Simulation summary

PET-MAD-S 1.6+D3(BJ) (machine-learned potential) run on AlBAs2 [R3m], +2% equibiaxial strain in (0001) finished: mean lattice thermal conductivity at 300 K = 73.40 W/(m K), lattice thermal conductivity across the c axis at 300 K = 70.45 W/(m K), lattice thermal conductivity along the c axis at 300 K = 79.28 W/(m K), mean lattice thermal conductivity at 300 K with a single isotope of each element = 74.14 W/(m K)
DFT-r2SCAN run on double perovskite MgLa2GeO6, uniaxially strained by +2% along [11-20] finished: lowest optical phonon at the zone centre (negative if imaginary) = 39.83 cm⁻¹, mean electronic relative permittivity = 4.383, long-wavelength refractive index (mean over directions) = 2.094
RPA@r²SCAN run on Mg2Sc2N2SO [I4/mmm] finished: formation energy = -1.98 eV per atom
DFT-r2SCAN run on InGa3NAs3 [Cm] finished: mean distance from Ga to its nearest neighbour = 2.185 Å, mean distance from In to its nearest neighbour = 2.177 Å
DFT-HSE06 run on CaLaIr2 [Fm-3m] finished: density of states within about 0.2 eV of the Fermi level = 0.402 states/eV per atom, mean Fermi velocity = 8.503 10⁵ m/s
DFT-r2SCAN run on CdMgO2 [P6_3/mmc] finished: density = 4.446 g/cm³, mean distance to the nearest neighbour = 1.942 Å, lattice constant a = 3.486 Å, lattice constant c = 11.97 Å, mean distance from the Mg site to its 2 nearest neighbours = 1.812 Å
HSE12s run on HfTe [P-6m2] finished: volume = 23.2 Å³ per atom
DFT-r2SCAN run on LaPdSi [I4_1md], uniaxially strained by +0.75% along [110] finished: lattice constant a = 4.292 Å, lattice constant c = 14.64 Å, density = 6.733 g/cm³, mean distance to the nearest neighbour = 2.708 Å, shortest distance from La to its first shell of neighbours = 3.209 Å, longest distance from La to its first shell of neighbours = 3.306 Å
DFT-r2SCAN run on AgAlSiS4 [I-4], +1% equibiaxial strain in (001) (remark: without LO-TO splitting) finished: highest zone-center phonon = 525 cm⁻¹
DFT-PBEsol run on Co4PtNi [P6/mmm], P = 6 GPa finished: volume = 11.1 Å³ per atom
LDA (VWN) run on HfSnSe2Te2 [P3m1] finished: density of states within about 0.2 eV of the Fermi level = 0.242 states/eV per atom
B3LYP run on SnGeSi2O8 [Immm] finished: calculated band gap = 4.54 eV
DSH run on SrAl2O4 [P2_1] finished: calculated smallest direct gap = 8.272 eV; vs measured: optical gap = 6.5 eV (onset of fundamental absorption in VUV spectra)
DFT-PBEsol run on CsBrCl [C2/m] finished: calculated band gap = 2.56 eV
DFT-r2SCAN run on Ca2Hf3O8 [C2/m], under +1.5% shear between [100] and [010] finished: lowest optical phonon at the zone centre (negative if imaginary) = 88.40 cm⁻¹, mean electronic relative permittivity = 3.600, long-wavelength refractive index (mean over directions) = 1.897
DFT-r2SCAN run on GeS2 [P4_12_12] finished: static dielectric constant = 8.9
DFT-PBEsol run on CdSnS2 [C2/m], +2.4% equibiaxial strain in (001) (remark: without LO-TO splitting) finished: highest zone-center phonon = 240 cm⁻¹
DFT-PBEsol run on NbF2Cl2 [P2/c], P = 4.5 GPa finished: density of states within about 0.2 eV of the Fermi level = 0.948 states/eV per atom
RPA@r²SCAN run on CdRhPdZn [F-43m] finished: formation energy = -0.41 eV per atom
r²SCAN+rVV10 run on Ni2Pt [P-3m1] finished: magnetic moment = 0.63 μB per atom
AM05 run on YGa2AlN4 [Pm] (remark: doubtful: it includes the strain energy of another functional's geometry) finished: formation energy = -1.02 eV per atom
DFT-r2SCAN run on AgSb3 [R-3m] finished: formation energy = 0.12 eV per atom
PET-OMat-S (machine-learned potential) run on ZnZr3Ti2 [P4/mmm] (remark: without LO-TO splitting) finished: highest zone-center phonon = 207 cm⁻¹
DFT-HSE06 run on TaTi3C2Si2 [Pmm2] finished: density of states within about 0.2 eV of the Fermi level = 0.354 states/eV per atom
DFT-PBEsol run on MoPd6Zn [P4/mmm] finished: density of states within about 0.2 eV of the Fermi level = 0.556 states/eV per atom, shear modulus (Hill average) = 89.00 GPa, Young's modulus (Hill average) = 233.6 GPa, elastic constant C11 = 293.1 GPa, elastic constant C12 = 171.1 GPa, elastic constant C13 = 165.0 GPa
PET-OMAD-S (machine-learned potential) run on La3Au3SbP2H3 [R3] (remark: without LO-TO splitting) finished: highest zone-center phonon = 1243 cm⁻¹
WC run on Ba2CaAl [P4/mmm], using the Sr2CaAl cell parameters (remark: doubtful) finished: mean Fermi velocity = 2.881 10⁵ m/s
DFT-HSE06 run on TaMo5 [Cmmm], +2% biaxial strain in the (001) plane, other dimensions held finished: calculated band gap = 0.00 eV
DFT-PBEsol run on BaCu2HfTe4 [I222] finished: formation energy = -0.58 eV per atom
DFT-r2SCAN run on MgHg2SSe2 [P3m1] (remark: doubtful) finished: formation energy = -0.52 eV per atom
DFT-PBEsol run on MgSnO3 [P2_1/m] finished: formation energy = -2.10 eV per atom
PET-OMat-S (machine-learned potential) run on Ca3SnS4 [P4/mmm] finished: volume = 23.9 Å³ per atom